## MnFePtNi (space group Pmm2)
GGA-PBEsol results
mean density of states in a window of roughly ±0.4 eV centred on E_F: 0.987 states/eV per atom
largest local spin magnetic moment μ_spin: 3.419 Bohr magnetons

## TiSiC2 (space group R3m)
GGA-PBE results
formation energy: -0.12 eV atom⁻¹

## ZrSiN2O (space group Cc, No. 9)
MACE-MPA-0 (machine-learned potential) results
formation energy: -1.77 eV atom⁻¹

## TmCr5In (space group P63/mmc, No. 194)
GGA-PBE results
formation energy: 0.25 eV atom⁻¹

## Ge2SbScTe5 (space group P3m1, No. 156), +2% uniaxial strain along [1-100]
rev-vdW-DF2 results
cell length a: 4.272 angstrom
lattice constant c: 16.97 angstrom
crystallographic density D_x: 5.957 g cm⁻³
average nearest-neighbor distance: 2.915 angstrom
shortest bond length from Ge to its first coordination sphere: 2.877 angstrom
first-shell Ge bond distance (max.): 3.158 angstrom

## plumbous oxide, ultrathin sheet
GGA-PBE results
E_vac − E_VBM: 4.51 eV

## TiSnS4, ultrathin sheet, -2.4% biaxial strain in its plane
GGA-PBE results
mean density of states in a window of roughly ±0.2 eV centred on E_F: 0.142 states/eV per atom
strain-induced change in total energy: 12.30 meV per atom
mean in-plane stress (σ_xx + σ_yy)/2 (negative in compression): -2.195 N/m

## ordered Hf0.5Ti0.5N (space group P4/mmm, No. 123), -0.8% uniaxial strain along [110]
GGA-PBE results
mean density of states in a window of roughly ±0.2 eV centred on E_F: 0.406 states/eV per atom
average Fermi velocity: 7.410 10⁵ m/s
strain-induced change in total energy: 1.216 meV per atom
uniaxial tensile stress (negative in compression): -4.604 GPa

## Nb4CN2 (space group I4/mmm, No. 139), +1.5% biaxial strain in the (001) plane
r²SCAN results
cell length a: 4.488 angstrom
lattice constant c: 8.639 angstrom
crystallographic density D_x: 7.858 g cm⁻³
average nearest-neighbor distance: 2.137 angstrom
shortest bond length from N to its first coordination sphere: 2.160 angstrom
first-shell N bond distance (max.): 2.244 angstrom

## NaCl-type scandium monosulphide, +1% biaxial strain in the (001) plane
LDA results
calculated band-gap energy: 0.00 eV
measured: unstrained ScS (Fm-3m): band gap = 0 eV (metallic, no gap)

## NbS2Cl2, ultrathin sheet, on the lattice of NbS2Br2
rSCAN results
electron affinity: 4.22 eV

## chalcopyrite magnesium silicon nitride, -3.6% biaxial strain in the (001) plane, other dimensions held
CHGNet 0.3.0 (machine-learned potential) results
minimum optical phonon frequency ω_min at the Γ point (imaginary modes negative): 230.5 cm⁻¹

## Sr4Al2TaNbO12 (space group I4/mmm)
r²SCAN+rVV10 results
minimum optical phonon frequency ω_min at the Γ point (imaginary modes negative): -164.4 cm⁻¹

## Au3Zn (space group Pm-3m)
GGA-PBE results
mean density of states in a window of roughly ±0.2 eV centred on E_F: 0.325 states/eV per atom
average Fermi velocity: 9.968 10⁵ m/s
VRH shear modulus G: 21.93 GPa
Young's modulus E in the Hill approximation: 62.38 GPa
C11: 145.7 GPa
C12: 127.0 GPa

## HfMn6Sn6 (space group P6/mmm, No. 191)
r²SCAN results
remark: doubtful: the average over energy may be far from the value at the Fermi level itself, and can even change the other way
mean density of states in a window of roughly ±0.4 eV centred on E_F: 0.488 states/eV per atom
spin polarisation in the vicinity of the Fermi level: -0.39 %

## TiV2NbSi8 (space group Pmm2)
GGA-PBE results
calculated band-gap energy: 0.00 eV

## Sn3ZrS4Se4 (space group P-3m1, No. 164)
GLLB-SC results
hole effective mass (harmonic mean over directions): 0.599 m0

## D023 HfAl3 (space group I4/mmm), +1% uniaxial strain along [001]
GGA-PBEsol results
cell length a: 3.960 angstrom
lattice constant c: 17.23 angstrom
crystallographic density D_x: 6.378 g cm⁻³
average nearest-neighbor distance: 2.800 angstrom
shortest bond length from Hf to its first coordination sphere: 2.801 angstrom
first-shell Hf bond distance (max.): 2.993 angstrom
measured: unstrained HfAl3 (I4/mmm): a = 3.988, c = 17.157 Å (diffraction); unstrained HfAl3 (I4/mmm): density = 6.31 g/cm³ (X-ray)

## Y2GeSiO7 (space group Cm)
GGA-PBE results
VRH shear modulus G: 52.16 GPa
Young's modulus E in the Hill approximation: 137.8 GPa
Poisson's ratio (Hill): 0.321
longitudinal wave velocity of the polycrystalline aggregate: 6.827 km/s
polycrystalline shear wave velocity: 3.507 km/s

## ordered Hf0.5Zr0.5N (space group P4/nmm, No. 129), on the lattice of HfTiN2
GGA-PBE results
mean density of states in a window of roughly ±0.2 eV centred on E_F: 0.279 states/eV per atom

## ordered Ge0.375Si0.625 (space group Cm, No. 8), +1.5% uniaxial strain along [100]
LDA results
remark: doubtful: the gap is so narrow that the bands may be inverted
hole effective mass (harmonic mean over directions): 0.144 m0

## LaRu3Si2 (space group P6/mmm, No. 191)
PET-MAD-S 1.6 (machine-learned potential) results
formation energy: -0.67 eV atom⁻¹

## bcc indium metal
LDA results
volume: 24.8 Å³/atom
measured: In (I4/mmm): volume = 26.14 Å³/atom (diffraction)

## Mn2NiS2Se (space group P3m1, No. 156)
PET-OMat-S (machine-learned potential) results
formation energy: -0.38 eV atom⁻¹

## Ac3In (space group P63/mmc)
GGA-PBEsol results
volume: 36.3 Å³/atom

## Ti3Ru5RhAl3 (space group P4mm, No. 99), +4.5% uniaxial strain along [100], other dimensions held
GGA-PBE results
mean density of states in a window of roughly ±0.4 eV centred on E_F: 0.468 states/eV per atom
strain-induced change in total energy: 28.09 meV per atom
uniaxial tensile stress (negative in compression): 13.88 GPa

## TiF (space group P63mc), at 10 GPa
LDA results
crystallographic density D_x: 5.067 g cm⁻³
average nearest-neighbor distance: 2.029 angstrom
minimum Ti–neighbor distance d_min: 2.029 angstrom

## ilmenite-type lithium metaniobate (space group R-3, No. 148), -2.25% biaxial strain in the (0001) plane
GGA-PBEsol results
out-of-plane strain normal to (0001): 0.877 %

## Zr9CoNi6In14 (space group Fm-3m, No. 225)
GGA-PBE results
volume: 20.0 Å³/atom

## cubic vanadium(IV) carbide
LDA results
remark: without LO-TO splitting
maximum zone-center phonon frequency (no LO-TO splitting): 585 cm⁻¹

## ordered Mg0.5Zn0.5O (space group R3m, No. 160)
WC results
calculated minimum direct energy gap: 1.609 eV
measured: Mg0.5Zn0.5O (alloy, P63mc): band gap = 4.5 eV (film)

## Mg2SO (space group P4/mmm)
GGA-PBEsol results
formation energy: -1.77 eV atom⁻¹